| formula | space group | system | functional | theoretical electronic band gap [eV] | experiment |
|---|---|---|---|---|---|
| 6R-TaS2 | R3m | ultrathin sheet, number of layers: 2 | DFT-PBEsol | 0.0 | - |
| ordered Ta0.5Nb0.5S2 | P2/m | - | rVV10 | 0.0 | - |
| YN | - | (001) film, about 7 Å thick, with Sc for the outermost Y | DFT-PBEsol | 0.0 | - |
| LiTiO2 | - | (001) film, about 8 Å thick, with In for the outermost Ti | HSEsol | 0.0 | - |
| TaW2 | - | thin (10-10)-oriented layer, approx. thickness: 8 Å, orientation: {211} (parent cubic basis), substitution: Re for outermost W | DFT-PBE | 0.0 | - |
| InAlO3 | R3c | (11-20) surface, 5.2 Å film | DFT-PBEsol | 1.6 | - |
| Zr2TiSnN4Cl4 | Fmm2 | ultrathin sheet, number of layers: 2 | r²SCAN+D3(BJ) | 1.8 | - |
| CoSi2 | - | thin (111)-oriented layer, t ≈ 12 Å, outermost Si atoms replaced with V | PW91 | 0.0 | - |
| In2PBr | Pmn21 | (100) surface, 6.2 Å film | PBEsol+D3(BJ) | 0.3 | - |
| MgZnO2 | R-3m | (11-20) surface, 7.5 Å film | HSE06@PBE | 2.6 | MgZnO2 (alloy, P63mc): band gap = 4.5 eV (film) |
| PbSnSe2 (11-20) | R-3m | film 6.4 angstroms in thickness | DFT-PBEsol | 0.0 | - |
| InAlCTe (11-20) | R3m | film 7.1 angstroms in thickness | PBE+D4 | 0.4 | - |
| Ga2AlInS6 | R3 | - | DFT-r2SCAN | 1.7 | - |
| AlCl3 | C2/m | - | DFT (LDA) | 5.1 | - |
| half-Heusler TaFeSb | F-43m | - | DFT-r2SCAN | 1.1 | band gap = 0.53 eV (room-temperature FTIR reflectance) |
| diamond (C) | - | - | PBE+D4 | 4.3 | band gap = 5.4 eV (diamond, 300 K) |
| Ti4AgCu (110) | P4/mmm | film 4.1 angstroms in thickness | DFT-PBEsol | 0.0 | - |